Lattice constant c: theory against experiment

### Rb2In3 (I4/mmm)
| source | value | notes |
|---|---|---|
| HSE06 | 16.08 Å | calculated |
| expt. | 15.899 Å | X-ray diffraction |

### CsPrS2 (R-3m)
| source | value | notes |
|---|---|---|
| PBEsol | 23.76 Å | calculated |
| expt. | 24.054 Å | - |

### HfSn2 (P6422)
| source | value | notes |
|---|---|---|
| PBEsol | 7.596 Å | calculated |
| expt. | 7.611 Å | polycrystal, powder X-ray diffraction |
| expt. | 7.599 Å | powder X-ray diffraction |
| expt. | 7.625 Å | - |

### ZrO2 (P42/nmc)
| source | value | notes |
|---|---|---|
| revPBE | 5.346 Å | calculated |
| PBE0 | 5.203 Å | calculated |
| RPBE | 5.373 Å | calculated |
| PBEsol | 5.176 Å | calculated |
| r2SCAN | 5.228 Å | calculated |
| PBE | 5.28 Å | calculated |
| HSEsol | 5.133 Å | calculated |
| r²SCAN+rVV10 | 5.202 Å | calculated |
| expt. | 5.192 Å | tetragonal, 298 K, in oxidized Zr(Cr0.15Fe0.85)2 powder, XRD Rietveld |
| expt. | 5.162 Å | tetragonal |

### CuCrS2 (R-3m)
| source | value | notes |
|---|---|---|
| PBEsol | 20.29 Å | calculated |
| expt. | 18.686 Å | rhombohedral |

### SmH3O3 (P63/m)
| source | value | notes |
|---|---|---|
| PBE | 3.684 Å | calculated |
| expt. | 3.65 Å | hexagonal |
| expt. | 3.683 Å | diffraction structure determination |
| expt. | 3.66 Å | hexagonal |

### Rb2HgSnTe4 (I-42m)
| source | value | notes |
|---|---|---|
| PBEsol | 7.363 Å | calculated |
| expt. | 7.353 Å | 100 K, diffraction |

### Sr5As3H (P63/mcm)
| source | value | notes |
|---|---|---|
| r2SCAN | 7.13 Å | calculated |
| PBEsol | 6.996 Å | calculated |
| expt. | 7.302 Å | - |